First-principles data

| formula | space group | system | functional | remark | result | expt. |
|---|---|---|---|---|---|---|
| Sn3SSe5 | Cm | sheet, 1 layer | HSE06@PBE | doubtful | ionization energy 6.4 eV | - |
| rhombohedral BaTiO3 | R3m | under -1.6% of biaxial strain in the (0001) plane | GGA-PBE | - | calculated widest gap near the Fermi level 2.451 eV; calculated gap between filled and empty levels 2.451 eV | unstrained BaTiO3 (tetragonal, P4mm): band gap = 3.3 eV |
| CoAl (10-10) | #166 | d_slab = 5.4 Å | GGA-PBE | doubtful: it includes the strain energy of another functional's geometry | surface energy 1.9 J/m² | - |
| AuNiSn | I4/mmm | - | r²SCAN | - | volume 17 Å³ per atom | - |
| ordered Ge1.5Si1.5N4 | #174 | Al substitutional on Ge, site fraction 1/6 | GGA-PBEsol | - | lattice constant a 7.859 Å; lattice constant c 2.991 Å; mean distance from the doped site to its 4 nearest neighbours 1.843 Å; change in volume per atom 0.340 % | - |
| Fe5CoRhPd3 | P4mm | - | GGA-PBEsol | doubtful: it includes the strain energy of another functional's geometry | energy of mixing from Fe5Co2Pd3 and Fe5Rh2Pd3 in the P4/mmm structure 0.140 meV/atom | - |
| MgZn2O3 | #12 | - | SevenNet-l3i5 (machine-learned potential) | - | volume 10 Å³ per atom | - |
| AuAlAsBr (010) | #9 | d_slab = 13.7 Å | GGA-PBEsol | - | electron affinity 3.5 eV | - |
| Ga4TeSe2S | #10 | sheet, layer count 2 | PBE+D3(BJ) | - | calculated band gap 1.4 eV | - |
| NbMoN2 (11-20) | #187 | d_slab = 5.9 Å | GGA-PBEsol | - | mean distance to the nearest neighbour 2.064 Å; distance between the film's outermost nuclei 4.343 Å; shortest distance between two atoms 2.018 Å | - |
| anti-Th3P4-type La4Bi3 | - | Y substitutional on La, site fraction 1/16 | MACE-MPA-0 (machine-learned potential) | - | substitution energy 0.3 eV | - |
| ordered GaSe0.5S0.5 | #160 | sheet, layer count 2 | optB88-vdW | doubtful | ionization energy 6.2 eV | - |
| KNaNiF6 | F-43m | - | GGA-PBEsol | - | calculated band gap 1.6 eV | - |
| HfS2 | - | neutral Hf monovacancy in a sheet, periodic cell with 36 atoms | DFT-LDA | doubtful: the moment doesn't fit the electron count, so bands are partly filled on this k-mesh | net spin moment of the cell 1.5 μB; largest spin moment on one atom 0.138 μB | - |
| Sn4SSe2Te | Pm | sheet, 2 layers | rev-vdW-DF2 | - | ionization energy 4.3 eV | - |
| WSnS4 | #74 | - | r²SCAN | - | formation energy -0.5 eV per atom | - |
| Zr | - | (0001) film, t ≈ 13 Å, outermost Zr atoms replaced with Ti | GGA-PBEsol | - | calculated band gap 0.0 eV | - |
| ε-MoO3 | - | sheet, layer count 2 | HSE06@PBE | - | calculated band gap 3.3 eV | bulk MoO3 (orthorhombic alpha-MoO3, Pnma): band gap = 3.2 eV |
| Ge2BiSbTe5 | #8 | - | PET-OMat-S (machine-learned potential) | doubtful: the cell and its end members may not have kept one structure | energy of mixing from Ge2Bi2Te5 and Ge2Sb2Te5 in the Cm structure 1.327 meV/atom | - |
| ordered In0.2Ga0.8P | #44 | - | PET-OMAD-S (machine-learned potential) | - | lowest optical phonon at the zone centre (negative if imaginary) 60.40 cm⁻¹ | - |
| PtNiGeSi (010) | #26 | d_slab = 5.9 Å | GGA-PBEsol | - | surface energy 2.0 J/m² | - |
| stishovite (SiO2) | P42/mnm | (001) surface, 4.0 Å film | revPBE | doubtful: it includes the strain energy of another functional's geometry | surface energy 2.6 J/m² | SiO2 (phase not stated): mean surface energy = 0.287 J/m² (surface free energy in vacuo) |
| petedunnite (CaZnSi2O6) | - | - | PBE+U | - | volume 11 Å³ per atom | volume = 11.18 Å³/atom (diffraction) |
| ordered Ge0.5Si0.5O2 (110) | #20 | d_slab = 15.0 Å | DFT-LDA | doubtful: it includes the strain energy of another functional's geometry | surface energy 1.1 J/m² | - |